{"compound": "InGaS2", "space_group": "P-3m1", "method": "PBE+D3(BJ)", "computed band gap [eV]": 1.00}
{"compound": "C", "space_group": "C2/m", "system": "neutral C vacancy (site 1 of 2), 36-atom cell", "method": "LDA", "remark": "doubtful: the moment doesn't fit the electron count, so bands are partly filled on this k-mesh", "net spin moment of the cell [μB]": 0.966, "largest spin moment on one atom [μB]": 0.245}
{"compound": "RuCoGeSi", "space_group": "P21", "method": "PBEsol", "shortest distance between two atoms [Å]": 2.343}
{"compound": "ordered Si₀.₅Ge₀.₅O₂", "space_group": "P2₁", "system": "(100)-oriented surface, 4.4 Å film", "method": "PBEsol", "electron affinity [eV]": 4.33}
{"compound": "Bi₂Te₂Se", "space_group": "R-3m", "system": "2D sheet, 2 layers", "method": "PBE+D4", "cleavage energy [J/m2]": 0.42}
{"compound": "WO3", "space_group": "P21/c", "method": "PET-OMat-S (machine-learned potential)", "remark": "doubtful", "volume [Å³/atom]": 14.3, "expt.": "WO3 (P4/nmm): volume 13.83 Å³/atom (diffraction)"}
{"compound": "In₂Al₅", "space_group": "R-3m", "method": "MACE-MPA-0 (machine-learned potential)", "remark": "without LO-TO splitting", "top optical phonon [cm-1]": 264}
{"compound": "Cr", "system": "(111)-oriented film, about 11 Å thick, with Mn for the outermost Cr", "method": "r2SCAN", "work function [eV]": 4.46}